Simulation summary

KSbP$_{2}$O$_{8}$ (R-3, no. 148); r²SCAN; B$_{0}$ 29 GPa
Li$_{2}$RbTe (R3m, no. 160); r2SCAN+rVV10; B$_{0}$ 14 GPa
SnIn$_{2}$Rh$_{2}$ (P3m1, no. 156); PBEsol; B$_{0}$ 134 GPa
Nb$_{12}$Ta$_{6}$LiC$_{15}$S$_{6}$ (P-31m, no. 162); r²SCAN; B$_{0}$ 123 GPa
TiSc$_{3}$As$_{4}$ (P6$_{3}$/mmc, no. 194); r²SCAN; B$_{0}$ 98 GPa
PdNi$_{3}$Cs$_{2}$Te$_{4}$ (C222, no. 21); r²SCAN; B$_{0}$ 35 GPa
cubic CaSiO3 perovskite (Pm-3m); r²SCAN; B$_{0}$ 244 GPa [observed: bulk modulus 236 GPa (cubic perovskite, 300 K, isothermal, compression)]
FeTiSb (P4$_{2}$/mmc, no. 131); r²SCAN; B$_{0}$ 94 GPa
AlGaSb$_{2}$ (I-42d, no. 122); r2SCAN+rVV10; B$_{0}$ 57 GPa
Ga$_{2}$O$_{3}$ (gallium oxide) (P6$_{3}$/mmc, no. 194); r²SCAN; B$_{0}$ 216 GPa [observed: Ga2O3 (C2/m): bulk modulus 182.6 GPa (single crystal, resonant ultrasound spectroscopy)]
Be$_{4}$HgS$_{5}$ (I-4, no. 82); r2SCAN+rVV10; B$_{0}$ 90 GPa
CuMoO$_{4}$ (copper molybdate) (Cmcm, no. 63); r²SCAN; B$_{0}$ 75 GPa [observed: CuMoO4 (γ, P-1): bulk modulus 68 GPa (powder, third-order Birch-Murnaghan fit, B0' = 3.1, high-pressure XRD)]
VZrC$_{2}$ (R-3m, no. 166); r²SCAN; B$_{0}$ 265 GPa
VLi$_{2}$F$_{6}$ (R-3, no. 148); r2SCAN+rVV10; B$_{0}$ 41 GPa
Nb$_{3}$Sc$_{2}$Si$_{4}$ (P2$_{1}$/c, no. 14); r²SCAN; B$_{0}$ 156 GPa
OsMoV$_{3}$Hf (R3m, no. 160); r²SCAN; B$_{0}$ 226 GPa